LaLiAuAg (R3m, #160); PBEsol; mean density of states in a window of roughly ±0.2 eV centred on E<sub>F</sub>: 0.844 states/eV per atom; ⟨v<sub>F</sub>⟩: 2.663 10⁵ m/s; arithmetic mean of the Voigt and Reuss shear moduli: 13.38 GPa; modulus of elasticity (Hill average): 37.40 GPa; elastic stiffness c11: 93.58 GPa; elastic stiffness c12: 52.77 GPa
brookite (titanium(IV) oxide), +4.5% shear, axes [100] and [001]; HSE06; computed electronic band gap: 3.92 eV [lab value: unstrained TiO2 (brookite, Pbca): band gap = 3.2 eV]
Zr<sub>2</sub>Si<sub>2</sub>TeSe (P4mm, #99); PET-OMAD-S (machine-learned potential) (remark: without LO-TO splitting); maximum zone-center phonon frequency (no LO-TO splitting): 318 cm^-1
CuY<sub>2</sub>ScN (P4/mmm, #123); PET-OMAD-S (machine-learned potential); elastic stiffness c44: 52.34 GPa; Poisson's ratio (Voigt–Reuss–Hill average): 0.244; polycrystalline longitudinal elastic wave velocity v<sub>l</sub>: 5.608 km s⁻¹; S-wave velocity of the polycrystalline material: 3.261 km s⁻¹; Debye temperature from elastic constants: 403.4 K
Sc<sub>2</sub>InBN<sub>4</sub> (Pm, #6); PBEsol; effective mass of electrons: 0.20 m_0
Sc<sub>3</sub>Sb<sub>2</sub> (R-3m, #166); OFR2; volume: 25.3 Å³/atom
Na3TeF (Pm-3m), +2.4% uniaxial strain along [111]; PBEsol; E<sub>strain</sub>: 1.828 meV/atom; axial stress under uniaxial loading (tensile positive): 1.190 GPa
ScAlN2 (C2/m); r²SCAN; unit-cell edge length a: 10.58 Å; cell length b: 3.468 Å; lattice parameter c: 6.183 Å; ρ: 3.584 g/cc; average distance from each atom to its closest neighbor: 1.968 Å; interaxial angle β in the conventional cell: 125.3 deg
NbNiCo<sub>4</sub> (F-43m, #216); MACE-MPA-0 (machine-learned potential); polycrystalline longitudinal elastic wave velocity v<sub>l</sub>: 6.448 km s⁻¹; S-wave velocity of the polycrystalline material: 3.257 km s⁻¹; Debye temperature from elastic constants: 473.1 K
BeHg<sub>4</sub>Se<sub>5</sub> (I-4, #82); PET-OMAD-S (machine-learned potential); formation energy from the elements: -0.31 eV atom⁻¹
OsRuSb<sub>4</sub> (P2/m, #10); r²SCAN; softest optical mode frequency at q = 0 (negative if unstable): 96.64 cm^-1
Cs<sub>2</sub>Li<sub>2</sub>SSe (P4mm, #99); BLYP; softest optical mode frequency at q = 0 (negative if unstable): 51.38 cm^-1
2H-germanium, (11-20) biaxial strain, ε = +2.4%; Tersoff (force field); volume: 23.5 Å³/atom [lab value: unstrained Ge (Fd-3m): volume = 22.64 Å³/atom (298 K, diffraction)]
delafossite copper(I) aluminate (R-3m, #166), [0001] axis strained uniaxially by +2%; PBEsol; softest optical mode frequency at q = 0 (negative if unstable): 153.5 cm^-1; Tr(κ<sub>L</sub>)/3 at 300 K: 58.25 W m⁻¹ K⁻¹; κ<sub>L</sub> (⊥ c, 300 K): 53.85 W m⁻¹ K⁻¹; c-axis κ<sub>lat</sub> at 300 K: 67.06 W m⁻¹ K⁻¹; Tr(κ<sub>L</sub>)/3 at 300 K with zero isotopic mass variance: 58.99 W m⁻¹ K⁻¹ [lab value: unstrained CuAlO2 (delafossite, R-3m): thermal conductivity = 3.5 W/(m K) (298 K), thermal conductivity = 3.5 W/(m K) (298 K, bulk material)]
In<sub>4</sub>AlAs<sub>3</sub>Sb<sub>2</sub> (Imm2, #44); PET-OMat-S (machine-learned potential); volume: 31.0 Å³/atom
Sr<sub>2</sub>CaAu (P4mm, #99); PBEsol; mean density of states in a window of roughly ±0.2 eV centred on E<sub>F</sub>: 0.855 states/eV per atom; arithmetic mean of the Voigt and Reuss shear moduli: 13.43 GPa; modulus of elasticity (Hill average): 33.95 GPa; elastic stiffness c11: 50.96 GPa; elastic stiffness c12: 10.17 GPa; elastic stiffness c13: 14.20 GPa